Calculated properties

Within PBE, trigonal Ga3P2As (space group #156) is found to have a volume per atom of 21.8 Å3/atom.

α-LiH2N was studied in PBEsol, where its volume per atom equals 7.6 Å3/atom. When LiH2N (I-4) is measured, the volume is 8.13 Å³/atom (diffraction).

Within PET-OMat-S (machine-learned potential), rhombohedral ordered Sn0.75Si0.25O2 (space group #148) ((10-10) plane strained biaxially by +1.5%) is found to have a volume per atom of 10.6 Å3/atom.

tetragonal RbAu4In2 (space group #140) (+1.6% uniaxial strain parallel to [001]) was studied in PBEsol, where its volume per atom equals 22.9 Å3/atom. In the lab, unstrained RbAu4In2 (I4/mcm) shows a volume of 23.06 Å³/atom (293 K, diffraction).

TiTaC2 (space group Pmm2) was studied in PET-OMAD-S (machine-learned potential), where its volume per atom equals 10.9 Å3/atom.

Within MACE-MPA-0 (machine-learned potential), trigonal SrAl2Si2 (space group #164) (under 2 GPa pressure) is found to have a volume per atom of 21.9 Å3/atom.

Within SevenNet-l3i5 (machine-learned potential), tetragonal SrSnO3 ((100) plane strained biaxially by +3%) is found to have a volume per atom of 14.3 Å3/atom. Measurements on unstrained SrSnO3 (Pnma) find a volume of 13.13 Å³/atom (diffraction).

tetragonal TlInSSe (space group #123) ((100) plane strained biaxially by +2.4%) was studied in PBE, where its volume per atom equals 26.1 Å3/atom.

rhombohedral Li4In2GaBi (space group #166) was studied in AM05, where its volume per atom equals 19.2 Å3/atom.

Within PET-MAD-S 1.6 (machine-learned potential), tetragonal ordered CdS0.5Se0.5 (space group #123) ((001) plane strained biaxially by -1%) is found to have a volume per atom of 21.3 Å3/atom.

Within GFN1-xTB (tight binding), orthorhombic B6N5Sb (space group #38) is found to have a volume per atom of 10.4 Å3/atom.

Within WC, tetragonal IrO2 (space group #136) is found to have a volume per atom of 10.6 Å3/atom. When it is measured, the volume is 10.68 Å³/atom (diffraction).